Computed values

Hg2Te2Se3S (space group No. 8)
functional: HSE06+D3(BJ)
volume: 25 Å3/atom

HgKRbP (space group No. 186)
functional: HSE06 hybrid DFT
theoretical bandgap: 0.0 eV

ordered Sr0.5Ca0.5N2 (space group No. 5), under uniaxial strain of +1% in the [010] direction
functional: optB88-vdW
density of electronic states g(E) within roughly 0.2 eV on either side of the Fermi level: 0.455 states/eV per atom

RuNb5 (space group No. 123)
functional: HSE06 hybrid DFT
E_f: -0.2 eV/atom

Sr4Br3ClI4 (space group P1)
functional: rVV10
ρ_calc: 3.877 g cm⁻³
mean nearest-neighbor separation: 3.090 Å
a-axis length: 7.772 Å
lattice constant b: 8.196 Å
c-axis lattice parameter: 9.264 Å
Br–neighbour distance averaged over the 3 closest atoms: 3.065 Å

cubic zinc(II) sulfide
functional: AFQMC
volume: 20 Å3/atom
expt.: volume = 19.09 Å³/atom (diffraction)

Ga2Al2Te5S (space group Cm)
functional: MACE-MPA-0+D3(BJ) (machine-learned potential)
remark: doubtful: this method may have relaxed the cell to another structure than the given one
frequency of the highest optical mode at Γ in the computed cell: 317.2 1/cm
formation energy referenced to the Cmc21 phases of GaAlS3 and GaAlTe3: 20.81 meV/atom

AgLi3Cl4 (space group No. 160)
functional: DFT (PBEsol)
E_f: -1.5 eV/atom

RhZnF6 (space group No. 148), +0.8% (0001) biaxial strain
functional: HISS
theoretical bandgap: 3.5 eV

InGa2SbTe6 (space group No. 8)
functional: rVV10
E_f: -0.2 eV/atom

InTaO4 (indium orthotantalate) (space group No. 65), +1.5% (001) biaxial strain
functional: PET-OMAD-S+D3(BJ) (machine-learned potential)
volume: 12 Å3/atom
expt.: unstrained InTaO4 (P2/c): volume = 11.98 Å³/atom (diffraction)

HgAlGaSe2 (space group C2/m)
functional: SevenNet-0 (machine-learned potential)
remark: doubtful: it relaxed to a cell whose proportions differ from the given one's by over 8%
E_f: -0.5 eV/atom

InCuAg2 (space group No. 123)
functional: HSE03
theoretical bandgap: 0.0 eV

Nb2WSi6 (space group C222)
functional: r2SCAN meta-GGA
ρ_calc: 7.033 g cm⁻³
mean nearest-neighbor separation: 2.551 Å
a-axis length: 4.716 Å
lattice constant b: 8.240 Å
c-axis lattice parameter: 6.539 Å
mean distance between the niobium site and the 10 closest atoms: 2.680 Å

CsRbCu4V2S8 (space group Pm)
functional: r²SCAN+rVV10+SOC
remark: doubtful
hole effective mass (harmonic mean over directions): 1.239 m₀

ZnAl2S4 (zinc aluminum sulfide) (space group No. 111), lattice parameters set to ZnAl2Se4 values
functional: r2SCAN meta-GGA
mean nearest-neighbor separation: 2.349 Å
mean distance between the sulfur site and the 3 closest atoms: 2.369 Å